DFT-HSE06 predicts that HoCsS₂ [R-3m, #166] (remark: not the ground state) has a maximum local spin moment of 3.998 Bohr magnetons. DFT-PBEsol gives NaLiTiCrSe₄ [P2/m, #10] (1 + 1 superlattice) a calculated band gap of 0.0 eV. DFT-HSE06 gives ZrTiSi4 [Amm2] (1 + 1 superlattice) a N(E) within ~0.4 eV of E_F of 0.198 states/eV per atom. DFT-r2SCAN predicts that CoNi [P4/mmm, #123] (3 + 3 superlattice) has a N(E) within ~0.4 eV of E_F of 0.951 states/eV per atom, a spin polarization near E_F of -73.11 % and a maximum local spin moment of 1.951 Bohr magnetons. Measurements on CoNi (Fm-3m) find an ordered moment of 1.8 μB (for Co, neutron diffraction). DFT-r2SCAN predicts that ZrNbMo₂SiGe [P2₁, #4] (2 + 2 superlattice) has an enthalpy of formation of -0.6 eV per atom. PET-OMat-S (machine-learned potential) predicts that La₂Co₂Si₃Ge₃ [Pmn2₁, #31] (2 + 2 superlattice) has a K_0 of 101 GPa. PET-OMat-S (machine-learned potential) predicts that TaAlSi [P2₁/m, #11] (4 + 4 superlattice) has an average volume per atom of 16 A^3/atom. r²SCAN-L predicts that Pt₂Co₃Cu₃ [R-3m, #166] (1 + 1 superlattice) has a N(E) within ~0.4 eV of E_F of 0.846 states/eV per atom, a spin polarization near E_F of -59.76 % and a maximum local spin moment of 1.846 Bohr magnetons. DFT-PBEsol predicts that LaFeAl₃ [Pm-3m, #221] has an enthalpy of formation of -0.4 eV per atom. DFT-PBEsol gives FeCoC [P2/m, #10] (1 + 1 superlattice) a N(E) within ~0.4 eV of E_F of 0.984 states/eV per atom, a spin polarization near E_F of -35.47 % and a maximum local spin moment of 1.326 Bohr magnetons. DFT-PBEsol predicts that MnCoFe₆Pd₂Ni₂ [Pm, #6] (2 + 2 superlattice) (remark: doubtful) has an enthalpy of formation of 0.0 eV per atom. DFT-HSE06 predicts that Tl₂Ag₂SeS [P2₁/m, #11] (2 + 2 superlattice) has an energy at which optical absorption first reaches 10 per micrometre of 1.899 eV, a reflectance at 589 nm of 32.82 %, a RI at 589 nm of 3.544, a k at 589 nm of 0.674, a RI at 193 nm of 1.922 and a k at 193 nm of 1.843. PBEsol+SOC gives B19 TiAu a N(E) within ~0.4 eV of E_F of 1.076 states/eV per atom, a maximum local spin moment of 0.405 Bohr magnetons and a maximum absolute local orbital moment of 0.004 Bohr magnetons. In the lab, TiAu (Pmma) shows an ordered moment of 0.15 μB (orthorhombic Pmma, for Ti, neutron diffraction). DFT-PBEsol gives Ce₂CuAgO₂S₂ [P2₁/m, #11] (2 + 2 superlattice) an enthalpy of formation of -2.0 eV per atom. DFT-PBEsol predicts that MoNi₃Cu₄ [P-4m2, #115] has an average volume per atom of 11 A^3/atom. r²SCAN+D3(BJ) gives a two-dimensional structure of Ag₂BrI (remark: doubtful) an electron affinity of 4.2 eV.